First-principles data

Compound  Symmetry  System  Method  Remark  Result  experiment
PbSb2O6-type MnSb2O6  -  -  HSE06  -  volume 12 Å³ per atom  volume = 12.16 Å³/atom (298 K, diffraction)
Cd2Mg2Te3Se  Cm, monoclinic  light: lamp, lifetime: 1, gap: HSE06, bands: semilocal  HSE06, with r2SCAN's spin-orbit correction  -  theoretical band gap in the cell 1.85 eV  -
(011)-oriented mullite-type Al5O9B surface  -  -  r2SCAN  may be polar  surface energy 1.6 J/m²  -
Ti2VPt5 intermetallic  P4/mmm, tetragonal  -  r2SCAN  -  volume 15 Å³ per atom  -
Fe2Co13  I4/mmm  double counting: fixed, bands: r2scan, kelvin: 600  r2SCAN+DMFT at 600 K with a fixed double counting, paramagnetic  -  paramagnet's gap by DMFT 0.0 eV; paramagnet's largest lasting local moment along one axis by DMFT 2.32 μB; largest instantaneous local moment along one axis by DMFT 2.62 μB  -
strontium vanadium oxide (Sr3V2O7)  I4/mmm, tetragonal  -  r2SCAN+U  -  largest atomic moment 0.76 μB; magnetisation 0.00 T; lead of parallel spins over the best other order -2.4 meV per magnetic atom  -
Na4Fe3AlO8  P1  -  r2SCAN  -  density 3.26 g/cm³; energy above competing phases 21 meV/atom; cohesive energy 4.82 eV/atom  -
ZrZn  Pm-3m  -  r2SCAN  -  bulk modulus 115 GPa  -
barium strontium oxide (BaSr4O5)  R-3m, rhombohedral  -  r2SCAN+U  -  volume 18 Å³ per atom  -
Hf7TiO16  P1  -  HSE06  -  net magnetic moment 0.0 μB per atom  -
La2Mn3CuGe4  P-4m2  -  r2SCAN  -  formation energy -0.6 eV per atom  -
(101)-oriented FeB-type CuLa surface  -  -  r2SCAN  -  surface energy 0.9 J/m²  -